We ran SevenNet-0 (machine-learned potential) on Mg2ZnO3 [I4/mmm, no. 139] (-0.8% strain applied along the [100] axis) and found that its volume is 9.8 Å³ per atom.
We ran rev-vdW-DF2 on H2MnO2 [C2/m, no. 12] (+1% strain applied along the [100] axis) and found that its volume is 8.8 Å³ per atom. Experimentally, unstrained H2MnO2 (P-3m1) has a volume of 8.20 Å³/atom (300 K, diffraction).
When lithium hexafluoromanganate(IV) [P-31c, no. 163] (+3% strain applied along the [0001] axis) is calculated with PBE, the volume is 11.1 Å³ per atom. In the lab, unstrained Li2MnF6 (P-3m1) shows a volume of 10.44 Å³/atom (diffraction).
We ran AM05 on MgSiN2 [R3m] and found that its volume is 11.0 Å³ per atom.